formula; space group; case; functional; remark; result; measured
In₂GeSiO₇; Cm; neutral missing O atom (site 4 of 5), 33-atom cell, from the pure elements; revPBE; doubtful: it includes the strain energy of another functional's geometry; formation enthalpy 4.68 eV; -
hcp ruthenium metal; P6₃/mmc; (10-10) surface, 11.8 Å film; PET-OMat-S (machine-learned potential); -; surface energy 2.83 J/m^2; -
hcp cobalt; -; (0001) surface, 15.8 Å film; LDA; -; work function Φ 4.38 eV; work function = 5.1 eV (hcp, (0001) face, 300 K, photoemission)
ZrHf₃CN₃; Cm; -; r²SCAN; -; mean density of states in a window of roughly ±0.4 eV centred on EF 0.256 states/eV per atom; -
GaInSe₂; -; neutral missing In atom in a sheet, 32-atom cell; TPSS; -; "net magnetic moment of the simulation cell (spin only) 1 μ_B; maximum spin magnetic moment on a single atom 0.204 μ_B"; -
AlGa₂As₃; P3m1; (11-20) surface, 4.0 Å film; CHGNet 0.3.0 (machine-learned potential); -; surface energy 0.34 J/m^2; -
4H-tin(IV) sulfide; P6₃mc; ultrathin sheet, 2 layers; revPBE+D3(BJ); -; cleavage energy 0.59 J/m^2; -
Ge2Sn3; C2/m; Bi substituting for Ge (site 1 of 2), 1 in 12; LDA; -; mean density of states in a window of roughly ±0.4 eV centred on EF 0.173 states/eV per atom; -
AlB3P4; -; sheet; PBEsol; -; average in-plane Young's modulus of the sheet 99.39 N/m; -
HfTiGe2; P21/m; (010) surface, 9.5 Å film; PBEsol; -; N(EF) 0.311 states/eV per atom; -
In₃AlTi₁₂N₄; Im-3m; -; PBE; -; formation energy -0.89 eV atom⁻¹; -
Sc3Ga2N5; Immm; -; PET-OMat-S (machine-learned potential); -; average volume per atom 10.9 Å3/atom; -
TiWSe₂Te₂; P-6m2; neutral Se on the Te site, 24-atom cell; rev-vdW-DF2; -; "mean outward displacement of first-shell atoms from the defect site -0.052 Å; maximum displacement of a host atom from its unrelaxed position 0.054 Å"; -
Cd₆S₃TeSe₂; P31m; (10-10) surface, 19.5 Å film; r²SCAN; -; E_vac − E_CBM 4.46 eV; -
Sn₂ZnNi; P-3m1; (10-10) surface, 7.2 Å film; PBEsol; -; mean density of states in a window of roughly ±0.2 eV centred on EF 0.650 states/eV per atom; -
Zr₃GeO₈; I-42m; Ta replacing Zr (4-fold site), 1 in 6; RPBE; -; "net magnetic moment of the simulation cell (spin only) 1 μ_B; maximum spin magnetic moment on a single atom 0.274 μ_B"; -
TiHfSe₄; P-3m1; S replacing Se (next to 3 Ti), 1 in 16; SevenNet-0 (machine-learned potential); doubtful: it includes the strain energy of another functional's geometry; substitutional energy -0.17 eV; -
antimony triselenide; Pnma; ultrathin sheet, 3 layers; HSE06@PBE; -; IP 5.25 eV; Sb2Se3 (orthorhombic, Pbnm setting, Pnma): ionisation energy = 5.13 eV ((100) face, XPS valence band edge and secondary electron cut-off)
romarchite (stannous oxide); -; ultrathin sheet, 2 layers; r2SCAN+rVV10; -; E_vac − E_CBM 3.46 eV; SnO (P4/nmm): electron affinity = 3.8 eV (printed film about 4 nm thick, UPS)
GeSi13; R3m; neutral Si vacancy (site 9 of 13), 42-atom cell, Si-rich; PBEsol; doubtful: it includes the strain energy of another functional's geometry; formation enthalpy 3.51 eV; -
strontium hafnate; Pnma; neutral missing Hf atom, 40-atom cell; PBE; -; "calculated maximum gap around the Fermi energy 3.663 eV; calculated HOMO-LUMO gap 0.000 eV"; SrHfO3 (Pnma): band gap = 6.1 eV (film, spectroscopic ellipsometry)
TiSe₂O₆; P2₁/c; Ta replacing Ti, 1 in 4; r²SCAN; doubtful: it includes the strain energy of another functional's geometry; substitutional energy 1.02 eV; -
WMoN2; Pmm2; neutral N vacancy (next to 4 Mo and 2 W), 32-atom cell, from the pure elements; PBE; -; formation enthalpy -0.18 eV; -
AlGa₇Au₄; Amm2; -; PBEsol; -; mean density of states in a window of roughly ±0.4 eV centred on EF 0.285 states/eV per atom; -
CdHg2Zn2Te5; Imm2; (010) surface, 8.9 Å film; PBEsol; -; IP 5.00 eV; -
MoWNbS₆; Cm; ultrathin sheet, 1 layer; PBE+D3(BJ); -; cleavage energy 0.59 J/m^2; -
ZnIn2TeSe3; Cm; -; r²SCAN; -; "density 5.333 g/cm^3; mean nearest-neighbour distance 2.540 Å; lattice constant a 8.289 Å; unit cell dimension b 8.477 Å; cell length c 7.102 Å; conventional unit cell angle β 124.6 degrees"; -
CuCd₃Th₈; P422; Al replacing Cd (site 3 of 3), 1 in 6; r²SCAN; -; substitutional energy -0.58 eV; -
PtPdGeSi; Pm; -; PBE; -; average volume per atom 16.0 Å3/atom; -
TiCo; Pm-3m; (110) surface, 8.3 Å film; RPBE; doubtful; work function Φ 3.57 eV; -
TaBiS₄; Cm; neutral missing Bi atom, 36-atom cell; r2SCAN+D3(BJ); -; mean density of states in a window of roughly ±0.4 eV centred on EF 0.217 states/eV per atom; -
Mn₃S₂Se; Immm; (010) surface, 7.3 Å film; LDA; -; "mean density of states in a window of roughly ±0.2 eV centred on EF 0.892 states/eV per atom; near-EF spin polarization -26.74 %; maximum spin magnetic moment on a single atom 3.469 μ_B"; -